Computed values

Formula, Symmetry, System, Theory, Remark, Result, experiment
chalcopyrite CdGeP2, I-42d, -, HSE06, -, calculated largest gap near EF 1.701 eV; calculated E_gap (HOMO-LUMO) 1.701 eV, band gap 1.8 eV
AgGeSeS2, C2/m, -, r²SCAN+D3(BJ), -, formation energy per atom -0.25 eV atom⁻¹, -
Zr5Fe4Rh, P4/mmm, -, MACE-MPA-0 (machine-learned potential), without LO-TO splitting, ω_max(Γ) 226 cm^-1, -
Hf4ZrC4N, R3m, "Ti-for-Zr substitution, on 1 of 4 sublattice sites", PBEsol, -, average DOS within approximately ±0.4 eV of the Fermi level 0.171 states/eV per atom, -
CsRb4F5, C2/m, "(010) surface, 4.0 Å film", PBEsol, -, calculated minimum direct band gap 4.688 eV, -
Na3TaS4, I-42m, "Cd-for-Na substitution (site 1 of 2), on 1 of 15 sublattice sites", PBEsol, "doubtful: the moment doesn't fit the electron count, so bands are partly filled on this k-mesh", cell spin magnetic moment 0.750 Bohr magnetons; largest local magnetic moment (spin contribution) 0.091 Bohr magnetons, -
InB4P5, Imm2, "Si-for-In substitution, on 1 of 5 sublattice sites", r²SCAN+SOC, doubtful: it includes the strain energy of another functional's geometry, substitutional energy -0.29 eV, -
W3Mo2Ni (110), Amm2, 7.8 Å thin film, EAM (force field), -, surface energy 2.67 J/m^2, -
La3N2S, P-3m1, "neutral C interstitial, 24-atom cell", SCAN+rVV10, -, average DOS within approximately ±0.4 eV of the Fermi level 0.217 states/eV per atom, -
V4InC2Sb, P-6m2, "(11-20) surface, 6.1 Å film", HSE06, -, average DOS within approximately ±0.2 eV of the Fermi level 0.429 states/eV per atom, -
SrIr2In2 (100), I4/mmm, 9.0 Å thin film, MVS, doubtful, average DOS within approximately ±0.2 eV of the Fermi level 0.389 states/eV per atom, -
BaHOCl, Pnma, "(010) surface, 11.9 Å film", TASK, doubtful: the result may have an error that comes from the set-up or the analysis, calculated minimum direct band gap 5.748 eV, -
BaMgH4 (110), Cmcm, 11.8 Å thin film, PBEsol, -, surface energy 0.62 J/m^2, -
CoGa2, Fddd, -, PBEsol, -, average DOS within approximately ±0.4 eV of the Fermi level 0.713 states/eV per atom, -
SrCaAg2As2, P-3m1, "(11-20) surface, 6.7 Å film", HISS, doubtful: it includes the strain energy of another functional's geometry, surface energy 0.90 J/m^2, -
RuIr4, R-3m, "(10-11) surface, 9.3 Å film", PBEsol, -, surface energy 3.31 J/m^2, -